Calculated properties

Compound & Symmetry & Case & Functional & Remark & Result & observed \\
\hline
Li2SrMgP2O8 & P-3 & - & r2SCAN & - & conduction-band effective mass 0.47 m0 & - \\
Au3Cl2Br & Immm & - & SCAN & doubtful: it includes the strain energy of another functional's geometry & formation energy per atom 0.19 eV/atom & - \\
ZrGeTe & P4/nmm & under uniaxial strain of +1.2% in the [001] direction & PBE+D3(BJ) & - & cell parameter a 3.831 Å; unit-cell parameter c 8.595 Å; ρ 7.671 g/cm3; mean nearest-neighbor separation 2.838 Å; distance from tellurium to the closest atom in its first coordination shell 2.937 Å; maximum first-shell Te–neighbour separation r_max 3.404 Å & unstrained ZrGeTe (P4/nmm): a = 3.83, c = 8.6 Å (diffraction); unstrained ZrGeTe (tetragonal, P4/nmm): density = 7.66 g/cm³ (X-ray density) \\
CuGaSeTe & P4/mmm & - & MACE-MPA-0 (machine-learned potential) & - & c44 22.14 GPa; ν_VRH 0.292; polycrystalline P-wave velocity 3.702 km s⁻¹; S-wave velocity of the polycrystalline material 2.006 km s⁻¹; Debye characteristic temperature from elastic data 241.0 K & - \\
CaMn4O7 & C2/c & - & PBE+U & - & maximum spin magnetic moment on a single atom 3.990 μB & - \\
Pb2HfTiO6 & R3m & - & PBEsol & - & V/N 13.2 A^3/atom & - \\
VPtSi & F-43m & with the lattice vectors of VNiSi & MACE-MPA-0 (machine-learned potential) & - & bulk elastic modulus 379 GPa & - \\
FeCoPt & Imm2 & - & PBEsol & - & formation energy per atom -0.07 eV/atom & - \\
TiNbCr2C2 & P4mm & - & PBEsol & - & density of states within about 0.2 eV of the Fermi energy 0.425 states/eV per atom & - \\
NaZnHCl2 & Pmmm & - & PBE & - & mh* (harmonic average over directions) 1.266 m0 & - \\
BaSrHf2O6 & R3m & - & PBE & - & conduction-band effective mass 0.47 m0 & - \\
InI & Cmcm & - & LDA & - & calculated band gap 1.21 eV & - \\
4H-ZnS & P6_3mc & initial structure: P63mc & Stillinger-Weber (force field) & - & V/N 19.7 A^3/atom & volume = 19.81 Å³/atom (4-layer polytype, diffraction) \\
Zn2STe & P3m1 & - & Stillinger-Weber (force field) & - & wavenumber of the lowest-lying optical phonon at the Brillouin zone centre (negative if imaginary) 84.85 1/cm & - \\
SnSi5 & Imm2 & - & GFN1-xTB (tight binding) & without LO-TO splitting & top zone-centre optical mode 478 1/cm & - \\
CsRbGe2Cl6 & P4/mmm & - & PBE & - & mh* (harmonic average over directions) 0.065 m0 & - \\